Computed values

PBEsol gives FeB-type YNi in Pnma (+1.5% biaxial strain in the (100) plane) an a of 6.907 angstrom, a length of lattice vector b of 4.128 angstrom, a unit-cell parameter c of 5.479 angstrom, a mass density of 6.276 g/cm^3, an average nearest-neighbour interatomic distance of 2.674 angstrom and a shortest Ni–neighbor distance in the first coordination shell of 2.517 angstrom. In experiments on YNi (Pnma), a = 7.12 Å (single crystal, single-crystal rotation and Weissenberg X-ray photographs, on the paper's own axes).
PBE+D3(BJ) predicts that ordered SnS1.5Se0.5 in P3m1 has an a of 3.706 angstrom, a unit-cell parameter c of 11.70 angstrom, a mass density of 4.923 g/cm^3 and an average nearest-neighbour interatomic distance of 2.609 angstrom.
PBE predicts that Li2CoMn3O8 in R-3m has an a of 5.737 angstrom, a unit-cell parameter c of 14.14 angstrom, a mass density of 4.519 g/cm^3 and an average nearest-neighbour interatomic distance of 1.930 angstrom.
PBEsol gives monoclinic Rb2MoO4 (+2.25% [100] uniaxial strain) an a of 13.03 angstrom, a length of lattice vector b of 6.151 angstrom, a unit-cell parameter c of 7.806 angstrom, a mass density of 3.918 g/cm^3, an average nearest-neighbour interatomic distance of 2.071 angstrom and a shortest Rb–neighbor distance in the first coordination shell of 2.806 angstrom. When unstrained Rb2MoO4 (C2/m) is measured, the density is 3.85 g/cm³.
PBEsol gives LiBaP in P-62m ((0001) biaxial strain, ε = +0.8%) an a of 7.613 angstrom, a unit-cell parameter c of 4.495 angstrom, a mass density of 3.869 g/cm^3, an average nearest-neighbour interatomic distance of 2.999 angstrom, a shortest Li–neighbor distance in the first coordination shell of 2.867 angstrom and a first-shell Li bond distance (max.) of 3.561 angstrom.
PBE gives VMn3Al2 in R-3c an a of 4.633 angstrom and a unit-cell parameter c of 24.81 angstrom.
PBE+D3(BJ) gives brucite-type H2CdO2 ((0001) biaxial strain, ε = -1.6%) an a of 3.496 angstrom, a unit-cell parameter c of 4.646 angstrom, a mass density of 4.944 g/cm^3, an average nearest-neighbour interatomic distance of 1.243 angstrom, a shortest O–neighbor distance in the first coordination shell of 0.975 angstrom and a first-shell O bond distance (max.) of 0.975 angstrom. Experiment gives unstrained H2CdO2 (brucite, P-3m1) a = 3.47 Å. Experiment gives unstrained H2CdO2 (trigonal, P-3m1) a density of 4790 kg/m³ (288 K).
PBE+D3(BJ) predicts that WMo2VS8 in P-6m2 has an a of 3.148 angstrom, a unit-cell parameter c of 23.91 angstrom, a mass density of 5.529 g/cm^3 and an average nearest-neighbour interatomic distance of 2.386 angstrom.
PBEsol gives SnSi3C2Ge2 in P3m1 an a of 3.142 angstrom, a unit-cell parameter c of 14.62 angstrom, a mass density of 4.945 g/cm^3 and an average nearest-neighbour interatomic distance of 2.169 angstrom.
PBE predicts that La2O2Se in P-3m1 has an a of 4.098 angstrom, a unit-cell parameter c of 7.183 angstrom, a mass density of 6.179 g/cm^3, an average nearest-neighbour interatomic distance of 2.557 angstrom, a shortest La–neighbor distance in the first coordination shell of 2.410 angstrom and a first-shell La bond distance (max.) of 2.448 angstrom. As measured, La2O2Se (P-3m1) has a = 4.07, c = 7.124 Å (hexagonal La2O3 type).
PBEsol gives ordered Si0.5Ge0.5 in R3m ((0001) biaxial strain, ε = -0.5%) an a of 7.796 angstrom, a unit-cell parameter c of 9.624 angstrom, a mass density of 3.961 g/cm^3, an average nearest-neighbour interatomic distance of 2.375 angstrom, a shortest Si–neighbor distance in the first coordination shell of 2.358 angstrom and a first-shell Si bond distance (max.) of 2.398 angstrom.
r2SCAN predicts that epsilon-Fe2N-type W2C ((0001) biaxial strain, ε = +1.5%) has an a of 5.312 angstrom, a unit-cell parameter c of 4.679 angstrom, a mass density of 16.54 g/cm^3, an average nearest-neighbour interatomic distance of 2.116 angstrom, a shortest W–neighbor distance in the first coordination shell of 2.112 angstrom and a first-shell W bond distance (max.) of 2.130 angstrom. Experiment gives unstrained W2C (hexagonal) a density of 17.15 g/cm³ (X-ray). Experiment gives unstrained W2C (ε-Fe2N type, P-31m) a = 5.184, c = 4.721 Å (powder, quenched from 2370-2670 K, neutron diffraction).